First-principles data

MS-B86bl run on Cs2ZnCl3F2 in Amm2 (remark: doubtful: the cell and its end members may not have kept one structure) finished: energy of mixing from Cs2ZnF5 and Cs2ZnCl5 in the P4/mmm structure = 7.371 meV/atom
r²SCAN run on BiTlF6 in R-3, +2.4% biaxial strain in the (10-10) plane finished: static dielectric constant = 11
r²SCAN run on ordered Mg0.5Zn0.5O in R3m, -1% biaxial strain in the (0001) plane finished: energy relative to the unstrained cell = 2.135 meV/atom, mean in-plane stress, positive in tension = -2.772 GPa
MACE-MPA-0 (machine-learned potential) run on MgZnPb2As4 in I-4 finished: formation energy = -0.1 eV per atom
MACE-MPA-0 (machine-learned potential) run on ordered Zn0.25Cd0.75Se in P-43m finished: formation energy = -0.7 eV per atom
r2SCAN+D3(BJ)-ATM run on GeO2 (germanium dioxide) in C2 finished: mean electronic relative permittivity = 2.606, long-wavelength refractive index (mean over directions) = 1.614; vs observed: GeO2 (P42/mnm): electronic permittivity = 4.4 (along c); GeO2 (amorphous): refractive index = 1.607 (at 589 nm)
r2SCAN+D3(BJ) run on rocksalt indium arsenide finished: density of states within about 0.2 eV of the Fermi level = 0.529 states/eV per atom, mean Fermi velocity = 8.053 10⁵ m/s
optB88-vdW run on VAu4 in I4/mmm, +3% biaxial strain in the (001) plane, other dimensions held finished: density of states within about 0.2 eV of the Fermi level = 0.718 states/eV per atom
HSE06+BSE run on Ca3SiO5 (tricalcium silicate) in P-43m finished: refractive index at 589 nm with excitons = 1.861; vs observed: Ca3SiO5 (alite): refractive index = 1.7
HSE06+D3(BJ) run on ordered Zr0.5Ti0.5Se2 in P2/m, +1.5% biaxial strain in the (100) plane (remark: without LO-TO splitting) finished: highest zone-center phonon = 299 cm⁻¹
PET-OMat-S (machine-learned potential) run on AgCuCdSnS4 in I-4 finished: elastic constant C44 = 27.04 GPa, highest zone-centre vibration of the computed cell = 298.7 cm⁻¹, Poisson's ratio (Hill average) = 0.348, longitudinal speed of sound in a polycrystal = 4.163 km/s, transverse speed of sound in a polycrystal = 2.009 km/s, elastic Debye temperature = 235.1 K
GGA-PBEsol run on Al4NAs3 in Amm2, +0.5% biaxial strain in the (001) plane finished: energy relative to the unstrained cell = 0.275 meV/atom, mean in-plane stress, positive in tension = 0.442 GPa